Calculated properties

Compound & Space group & Case & Method & Average volume per atom [Å3/atom] & observed \\
\hline
CuAlAs2P2 & C2 & -1% biaxial strain in the (001) plane & DFT (PBEsol) & 18.3 & - \\
ordered NiSe$_{0.5}$S$_{0.5}$ & P-6m2 & uniaxially strained by +3% along [1-100] & SevenNet-l3i5 (machine-learned potential) & 14.4 & - \\
SnC & Fm-3m & - & DFT (PBEsol) & 13.4 & - \\
Ir$_2$GeSi$_2$ & I4/mmm & biaxially strained by +2.25% in the (001) plane & r2SCAN meta-GGA & 16.4 & - \\
V$_3$Mn$_3$Ga$_5$ & P6$_3$/mmc & - & DFT (PBE) & 14.4 & - \\
sigma-Ta2Al & P42/mnm & at 10 GPa & r2SCAN meta-GGA & 16.2 & - \\
Sr$_2$ZnWO$_6$ & P2$_1$/c & - & WC & 12.5 & volume = 12.52 Å³/atom (diffraction) \\
AgPb$_4$Se$_4$S$_4$ & R3m & - & DFT (PBE) & 29.0 & - \\
GeSi11C2 & R3m & -1.2% biaxial strain in the (0001) plane & PET-OMat-S (machine-learned potential) & 17.3 & - \\
Li$_2$BiNbO$_6$ & R-3 & - & DFT (PBE) & 12.0 & - \\
ordered Hf$_{0.75}$Zr$_{0.25}$O$_2$ & I-42m & biaxially strained by -1.5% in the (100) plane & DFT (PBE) & 11.1 & - \\
Co$_2$NiCu$_3$ & P-3m1 & - & MACE-MPA-0 (machine-learned potential) & 11.4 & - \\
Fe$_2$Co$_3$Ni$_3$ & P-4m2 & biaxially strained by -2.4% in the (001) plane & DFT (PBEsol) & 10.4 & - \\
PtNi$_4$Zn$_5$ & C2/m & uniaxially strained by -3% along [100] & DFT (PBEsol) & 12.0 & - \\
Co$_6$RuPtC$_2$ & P4/mmm & - & DFT (PBEsol) & 10.4 & - \\
Li$_2$PbNAs & P4/mmm & biaxially strained by +1% in the (001) plane & DFT (PBE) & 16.7 & - \\